DFT results

wurtzite GaP was studied in GFN1-xTB (tight binding), where its cell volume per atom equals 22.5 Å³ per atom. In the lab, GaP (F-43m) shows a volume of 20.24 Å³/atom (diffraction). Within PET-MAD-S 1.6 (machine-learned potential), LaScP2 (space group P4/mmm, tetragonal) is found to have a cell volume per atom of 23.9 Å³ per atom. BaNi2Sn2O7 (space group I4/mmm, tetragonal) was studied in optPBE-vdW (remark: not the ground state), where its cell volume per atom equals 12.7 Å³ per atom. Within r2SCAN meta-GGA, TlPF6 (space group R-3m, rhombohedral) (biaxial ε∥ = +0.8%, (0001) plane) (remark: doubtful: two programs disagree under PBEsol) is found to have a cell volume per atom of 14.9 Å³ per atom. In experiments on unstrained TlPF6 (Pa-3), the volume is 15.64 Å³/atom (diffraction). Within HSE06 hybrid DFT, Ga3AsSb2 (space group P3m1, trigonal) (external pressure of 4 GPa) is found to have a cell volume per atom of 25.4 Å³ per atom. CaAgSn3 (space group I4mm, tetragonal) was studied in PET-OMat-S (machine-learned potential), where its cell volume per atom equals 28.1 Å³ per atom. LiNiTe2 (space group R-3m, rhombohedral) was studied in SevenNet-l3i5 (machine-learned potential), where its cell volume per atom equals 22.0 Å³ per atom. AlInSb2 (space group P-4m2, tetragonal) was studied in DFT-LDA, where its cell volume per atom equals 30.8 Å³ per atom. TiIrGe (space group P-6m2) was studied in OFR2, where its cell volume per atom equals 14.8 Å³ per atom. Sr2CaI6 (space group P-62m, hexagonal) was studied in r2SCAN meta-GGA, where its cell volume per atom equals 37.1 Å³ per atom. Within r²SCAN+D3(BJ), HfTiSe2Te2 (space group Pm) is found to have a cell volume per atom of 26.3 Å³ per atom. Nb7Au (space group P4/mmm) was studied in GFN1-xTB (tight binding), where its cell volume per atom equals 17.9 Å³ per atom. Within MACE-MPA-0 (machine-learned potential), Nb3Ta2Mo4 (space group P-3m1, trigonal) is found to have a cell volume per atom of 17.0 Å³ per atom. Within DFT (PBEsol), Fe2Pd3Zn (space group P4/mmm, tetragonal) is found to have a cell volume per atom of 13.4 Å³ per atom. Within DFT (PBEsol), WSO2 (space group Cmmm) is found to have a cell volume per atom of 18.2 Å³ per atom. Within r²SCAN0, AuGaTe2 (space group I-42d, tetragonal) (uniaxial strain ε = +3.6% along [110]) is found to have a cell volume per atom of 29.8 Å³ per atom. Within DFT (PBEsol), Li2Cd2PAs (space group R3m, rhombohedral) is found to have a cell volume per atom of 19.3 Å³ per atom. ScBiSb2Se2Te4 (space group Pm, monoclinic) (biaxial ε∥ = +1.5%, (010) plane) was studied in vdW-DF-C09, where its cell volume per atom equals 30.5 Å³ per atom. Within r²SCAN+SOC, Cu2Ag (space group P-3m1, trigonal) is found to have a cell volume per atom of 13.5 Å³ per atom. LiYSe2 (space group P4/mmm) was studied in TPSS, where its cell volume per atom equals 22.9 Å³ per atom. Within r2SCAN meta-GGA, SiSn (space group Cm, monoclinic) (external pressure of 1.5 GPa) is found to have a cell volume per atom of 26.3 Å³ per atom. Mg2Zr2Au2AgZn (space group P-4m2, tetragonal) was studied in HSEsol, where its cell volume per atom equals 18.0 Å³ per atom. Hg4Se3S (space group Amm2) was studied in PET-OMat-S (machine-learned potential), where its cell volume per atom equals 31.5 Å³ per atom. Within r²SCAN+rVV10, GeO (space group I4/m, tetragonal) is found to have a cell volume per atom of 17.0 Å³ per atom. InGa2Al3As4Sb2 (space group Cm, monoclinic) (uniaxial strain ε = -1.5% along [100]) was studied in r2SCAN meta-GGA, where its cell volume per atom equals 25.6 Å³ per atom. Pb5SnS2Te4 (space group Pm, monoclinic) (biaxial ε∥ = -1.2%, (100) plane) was studied in r2SCAN meta-GGA, where its cell volume per atom equals 31.7 Å³ per atom. Hf4GeSi (space group I422, tetragonal) was studied in HSE06 hybrid DFT, where its cell volume per atom equals 19.0 Å³ per atom. Within rVV10, GeSb4STe6 (space group P-3m1, trigonal) is found to have a cell volume per atom of 31.8 Å³ per atom. Ba3Au2Zn2As4 (space group P-3m1, trigonal) was studied in r2SCAN meta-GGA, where its cell volume per atom equals 26.3 Å³ per atom. Rh (space group P63/mmc, hexagonal) was studied in r2SCAN meta-GGA, where its cell volume per atom equals 13.8 Å³ per atom. Experiment gives Rh (Fm-3m) a volume of 13.75 Å³/atom (diffraction). Within PET-MAD-S 1.6 (machine-learned potential), BaSnF6 (space group Fm-3m, cubic) is found to have a cell volume per atom of 24.0 Å³ per atom. MgS2 (space group Pnnm) was studied in r2SCAN meta-GGA, where its cell volume per atom equals 19.3 Å³ per atom.